First-principles data

## BaAg2F12 in P-4m2
r2SCAN+D4 results
calculated E_gap: 1.72 eV

## ReIr4 in I4/m, No. 87
TASK results
calculated E_gap: 0.00 eV

## Mo3SiGe5 in C2, No. 5
GGA-PBEsol results
calculated E_gap: 0.00 eV

## MgHfRhGa in F-43m
HSE results
calculated E_gap: 0.00 eV

## anticotunnite Li2S(010) surface, 9.4 Å thick layer
HSE results
calculated E_gap: 4.07 eV

## WIr(110) surface in P4/mmm, No. 123, 9.7 Å thick layer
HSE results
calculated E_gap: 0.00 eV

## BaRuIrAs2 in I-4m2, No. 119
r2SCAN+SOC results
calculated E_gap: 0.00 eV

## In5Cl3I2 in C2/m, (100) surface, 12.7 Å film
HSE results
calculated E_gap: 2.53 eV

## NbNi3, (0001)-oriented slab, approx. thickness 13 Å, Ti instead of the outermost Nb
HISS results
calculated E_gap: 0.00 eV

## Ba6CaMg in I4/mmm, No. 139
r²SCAN results
remark: doubtful: it relaxed to a cell whose proportions differ from the given one's by over 8%
calculated E_gap: 0.00 eV

## MgYAu2 in P4/mmm, (110) surface, 4.8 Å film
DFT-LDA results
calculated E_gap: 0.00 eV

## Ba3CaPd2O6 in C2
HSE results
calculated E_gap: 2.13 eV

## InAlS3 in Cmc21, No. 36, 2D sheet, 2-layer-thick film
r2SCAN+D3(BJ) results
calculated E_gap: 2.67 eV

## thortveitite-type In2Si2O7
GW (G0W0@PBE) results
calculated E_gap: 4.97 eV

## TiMn2Sb in Fm-3m, No. 225
PBEsol+DMFT results
calculated E_gap: 0.00 eV

## MgCdSSe in Pmc21, No. 26
GGA-PBEsol results
calculated E_gap: 1.75 eV

## TlInSe(100) surface in C2/m, No. 12, 5.4 Å thick layer
HSE results
calculated E_gap: 1.41 eV

## CaAu3Zn3 in P63/m
HSE results
calculated E_gap: 0.00 eV

## monoclinic ZnMoO4
HSE results
calculated E_gap: 3.72 eV
experiment: optical gap 3.17 eV (at an unstated temperature, by optical absorption, on a powder of microcrystals)

## Ti6C5, (110)-oriented slab, approx. thickness 9 Å, Zr instead of the outermost Ti
HISS results
calculated E_gap: 0.00 eV

## ordered CoIn0.2Al0.8 in P4/mmm, No. 123
HISS results
calculated E_gap: 0.00 eV

## AgZn2Ga(110) surface in P4/mmm, No. 123, 9.6 Å thick layer
HSE results
calculated E_gap: 0.00 eV

## Y2NiZn in P4/mmm, (110) surface, 4.8 Å film
HISS results
calculated E_gap: 0.00 eV

## MgScAu2Si2 in P-6m2, No. 187
r2SCAN+SOC results
calculated E_gap: 0.00 eV